DFT results

formula, space group, case, theory, remark, result, measured
K2CdSnBr6, "R3, rhombohedral", -, r²SCAN, -, lattice parameter a 7.845 angstrom; cell parameter along the c axis 19.44 angstrom; volumetric mass density 3.793 g cm⁻³; nearest-neighbor distance averaged over all atoms 2.903 angstrom, -
MnFePtNi, "Pmmm, orthorhombic", at 1.5 GPa, GGA-PBEsol, -, lattice parameter a 3.634 angstrom; length of lattice vector b 3.656 angstrom; cell parameter along the c axis 3.686 angstrom; volumetric mass density 12.36 g cm⁻³; nearest-neighbor distance averaged over all atoms 2.577 angstrom; shortest Pt nearest-neighbour distance 2.577 angstrom, -
RuCo2Ni, "Cm, monoclinic", at 4 GPa, GGA-PBEsol, -, lattice parameter a 8.238 angstrom; length of lattice vector b 2.498 angstrom; cell parameter along the c axis 4.317 angstrom; volumetric mass density 10.54 g cm⁻³; nearest-neighbor distance averaged over all atoms 2.456 angstrom; shortest Ru nearest-neighbour distance 2.480 angstrom, -
ScCoZn, "Imma, orthorhombic", -, r²SCAN, -, lattice parameter a 5.011 angstrom; length of lattice vector b 5.168 angstrom; cell parameter along the c axis 6.770 angstrom; volumetric mass density 6.413 g cm⁻³; nearest-neighbor distance averaged over all atoms 2.571 angstrom; shortest Co nearest-neighbour distance 2.470 angstrom, -
Ag2CdSiSeTe3, "Cm, monoclinic", P1 order with 50% unlike pairs, HSE06, -, lattice parameter a 8.817 angstrom; length of lattice vector b 8.689 angstrom; cell parameter along the c axis 7.686 angstrom; volumetric mass density 5.633 g cm⁻³; nearest-neighbor distance averaged over all atoms 2.532 angstrom, -
Sr2MnO3, "C2/c, monoclinic", +2% biaxial strain in the (001) plane, r²SCAN, not the ground state, lattice parameter a 5.762 angstrom; length of lattice vector b 11.31 angstrom; cell parameter along the c axis 11.81 angstrom; volumetric mass density 4.807 g cm⁻³; nearest-neighbor distance averaged over all atoms 2.175 angstrom; shortest Sr nearest-neighbour distance 2.456 angstrom, -
CsCuCoS2, "I-4m2, tetragonal", +3% uniaxial strain along [001], GGA-PBEsol, -, lattice parameter a 3.808 angstrom; cell parameter along the c axis 14.23 angstrom; volumetric mass density 5.141 g cm⁻³; nearest-neighbor distance averaged over all atoms 2.545 angstrom; shortest Co nearest-neighbour distance 2.301 angstrom; longest Co–X distance (X = first-shell neighbor) 2.301 angstrom, -
Ag2SiS3, "Cc, monoclinic", -, HSE06, -, lattice parameter a 6.677 angstrom; length of lattice vector b 12.35 angstrom; cell parameter along the c axis 6.437 angstrom; volumetric mass density 4.386 g cm⁻³; nearest-neighbor distance averaged over all atoms 2.245 angstrom; lattice angle β of the conventional cell 104.1 deg, "Ag2SiS3 (monoclinic, P21/c): density 4.3988 g/cm³ (calculated from X-ray cell)"
Ba4SSe3, R-3m, -, r²SCAN, -, lattice parameter a 4.658 angstrom; cell parameter along the c axis 45.66 angstrom; volumetric mass density 4.751 g cm⁻³; nearest-neighbor distance averaged over all atoms 3.286 angstrom, -
Pb2ZnO2Cl2, "C2/m, monoclinic", -, r2SCAN+rVV10, -, lattice parameter a 11.50 angstrom; length of lattice vector b 3.790 angstrom; cell parameter along the c axis 7.483 angstrom; volumetric mass density 6.989 g cm⁻³; nearest-neighbor distance averaged over all atoms 2.246 angstrom; lattice angle β of the conventional cell 121.9 deg, -
sillimanite (Al2SiO5), -, -, r²SCAN, -, lattice parameter a 7.670 angstrom; length of lattice vector b 5.768 angstrom; cell parameter along the c axis 7.497 angstrom; volumetric mass density 3.245 g cm⁻³; nearest-neighbor distance averaged over all atoms 1.677 angstrom, "a = 7.681, b = 5.777, c = 7.488 Å (298 K, diffraction, on the paper's own axes), density 3.2 g/cm³ (sillimanite, approximate)"
Pd7In, "I4/mmm, tetragonal", -4.5% uniaxial strain along [001], r²SCAN, -, lattice parameter a 4.037 angstrom; cell parameter along the c axis 15.16 angstrom; volumetric mass density 11.56 g cm⁻³; nearest-neighbor distance averaged over all atoms 2.756 angstrom; shortest In nearest-neighbour distance 2.781 angstrom; longest In–X distance (X = first-shell neighbor) 2.854 angstrom, -
tetragonal perovskite potassium manganese trifluoride, "I4/mcm, tetragonal", -, GGA-PBEsol, not the ground state, lattice parameter a 5.867 angstrom; cell parameter along the c axis 8.417 angstrom; volumetric mass density 3.463 g cm⁻³; nearest-neighbor distance averaged over all atoms 2.228 angstrom; shortest F nearest-neighbour distance 2.098 angstrom; longest F–X distance (X = first-shell neighbor) 2.104 angstrom, "a = 5.885, c = 8.376 Å (tetragonal, below Tc1, 95 K); KMnF3 (perovskite, Pm-3m): density 3.38 g/cm³ (X-ray density)"
zinc aluminum telluride (ZnAl2Te4), "P-42m, tetragonal", -, HSE06, -, lattice parameter a 5.936 angstrom; cell parameter along the c axis 6.114 angstrom; volumetric mass density 4.854 g cm⁻³; nearest-neighbor distance averaged over all atoms 2.644 angstrom, "ZnAl2Te4 (defect chalcopyrite (uncertain), I-4): density 4.95 g/cm³"
ZnIn3AsSe4, "P1, triclinic", P1 order with 50% unlike pairs, HSE06, -, lattice parameter a 5.889 angstrom; length of lattice vector b 7.178 angstrom; cell parameter along the c axis 7.211 angstrom; volumetric mass density 5.234 g cm⁻³; nearest-neighbor distance averaged over all atoms 2.541 angstrom, -
BeHg3SeTe3, Amm2, at 3 GPa, r²SCAN, -, lattice parameter a 4.307 angstrom; length of lattice vector b 8.675 angstrom; cell parameter along the c axis 12.34 angstrom; volumetric mass density 7.726 g cm⁻³; nearest-neighbor distance averaged over all atoms 2.535 angstrom; shortest Be nearest-neighbour distance 2.416 angstrom, -
HfTi4S10, "P-3m1, trigonal", +1.5% biaxial strain in the (0001) plane, r2SCAN+D3(BJ), -, lattice parameter a 3.506 angstrom; cell parameter along the c axis 28.38 angstrom; volumetric mass density 3.796 g cm⁻³; nearest-neighbor distance averaged over all atoms 2.454 angstrom; shortest Hf nearest-neighbour distance 2.509 angstrom; longest Hf–X distance (X = first-shell neighbor) 2.509 angstrom, -
TiPd2, "I4/mmm, tetragonal", at 20 GPa, r²SCAN, -, lattice parameter a 3.152 angstrom; cell parameter along the c axis 8.433 angstrom; volumetric mass density 10.34 g cm⁻³; nearest-neighbor distance averaged over all atoms 2.599 angstrom; shortest Ti nearest-neighbour distance 2.599 angstrom; longest Ti–X distance (X = first-shell neighbor) 3.152 angstrom, "TiPd2 (MoSi2 type, I4/mmm) at ambient pressure: a = 3.24, c = 8.48 Å"
Sc2Ru3Co, R-3m, +2% uniaxial strain along [0001], GGA-PBEsol, -, lattice parameter a 5.040 angstrom; cell parameter along the c axis 12.49 angstrom; volumetric mass density 8.196 g cm⁻³; nearest-neighbor distance averaged over all atoms 2.669 angstrom; shortest Sc nearest-neighbour distance 2.958 angstrom; longest Sc–X distance (X = first-shell neighbor) 3.102 angstrom, -
ScVTa2O8, "P2, monoclinic", -3% biaxial strain in the (001) plane, r²SCAN, -, lattice parameter a 4.582 angstrom; length of lattice vector b 5.492 angstrom; cell parameter along the c axis 5.231 angstrom; volumetric mass density 7.390 g cm⁻³; nearest-neighbor distance averaged over all atoms 1.938 angstrom; shortest O nearest-neighbour distance 1.874 angstrom, -
Na2CdSiSe3Te, "Cm, monoclinic", at 0.5 GPa, GGA-PBEsol, -, lattice parameter a 8.074 angstrom; length of lattice vector b 8.067 angstrom; cell parameter along the c axis 6.949 angstrom; volumetric mass density 4.295 g cm⁻³; nearest-neighbor distance averaged over all atoms 2.504 angstrom; avg. NN distance at the Na site (4 neighbors) 2.967 angstrom, -
MgFe3O4, "Pm-3m, cubic", spins parallel, GGA-PBEsol, -, lattice parameter a 4.245 angstrom; volumetric mass density 5.555 g cm⁻³; nearest-neighbor distance averaged over all atoms 2.122 angstrom, -
C14H4S12, "P-1, triclinic", -, r2SCAN+D3(BJ), -, lattice parameter a 6.166 angstrom; length of lattice vector b 6.379 angstrom; cell parameter along the c axis 12.16 angstrom; volumetric mass density 2.036 g cm⁻³; nearest-neighbor distance averaged over all atoms 1.437 angstrom, -
Ga3Al5P7As, R3m, -, r²SCAN, -, lattice parameter a 3.882 angstrom; cell parameter along the c axis 76.08 angstrom; volumetric mass density 3.190 g cm⁻³; nearest-neighbor distance averaged over all atoms 2.370 angstrom, -
Sr2Zn3Al5, P-4m2, -, r²SCAN, -, lattice parameter a 4.341 angstrom; cell parameter along the c axis 11.16 angstrom; volumetric mass density 3.997 g cm⁻³; nearest-neighbor distance averaged over all atoms 2.749 angstrom, -
Ti2InGe, "P4/mmm, tetragonal", -, GGA-PBEsol, -, lattice parameter a 2.915 angstrom; cell parameter along the c axis 7.924 angstrom; volumetric mass density 6.985 g cm⁻³; nearest-neighbor distance averaged over all atoms 2.767 angstrom, -
4H-elemental silver, -, -, r²SCAN, -, lattice parameter a 2.891 angstrom; volumetric mass density 10.34 g cm⁻³, "a = 2.886, c = 10 Å (diffraction); Ag (Fm-3m): density 10.5 g/cm³ (bulk)"
Pt3Ni3Cd2, Pmmm, no spin, GGA-PBEsol, -, lattice parameter a 3.760 angstrom; length of lattice vector b 3.920 angstrom; cell parameter along the c axis 7.681 angstrom; volumetric mass density 14.46 g cm⁻³; nearest-neighbor distance averaged over all atoms 2.669 angstrom, -
K4Ag3AuZr2S8, C2, -, GGA-PBEsol, -, lattice parameter a 11.82 angstrom; length of lattice vector b 11.88 angstrom; cell parameter along the c axis 7.118 angstrom; volumetric mass density 4.070 g cm⁻³; nearest-neighbor distance averaged over all atoms 2.659 angstrom; lattice angle β of the conventional cell 114.4 deg, -
SrMgAg2In2, "P-3m1, trigonal", -, r²SCAN, -, lattice parameter a 4.758 angstrom; cell parameter along the c axis 7.614 angstrom; volumetric mass density 6.200 g cm⁻³; nearest-neighbor distance averaged over all atoms 2.936 angstrom; shortest In nearest-neighbour distance 2.762 angstrom; longest In–X distance (X = first-shell neighbor) 3.518 angstrom, -
MgCdZn2Te4, "Amm2, orthorhombic", -, HSE06, -, lattice parameter a 4.459 angstrom; length of lattice vector b 8.908 angstrom; cell parameter along the c axis 12.75 angstrom; volumetric mass density 5.101 g cm⁻³; nearest-neighbor distance averaged over all atoms 2.709 angstrom, -
ZrSnPt3Se10, P3m1, -0.8% biaxial strain in the (0001) plane, r2SCAN+D3(BJ), -, lattice parameter a 3.725 angstrom; cell parameter along the c axis 28.34 angstrom; volumetric mass density 7.727 g cm⁻³; nearest-neighbor distance averaged over all atoms 2.579 angstrom; shortest Zr nearest-neighbour distance 2.677 angstrom; longest Zr–X distance (X = first-shell neighbor) 2.681 angstrom, -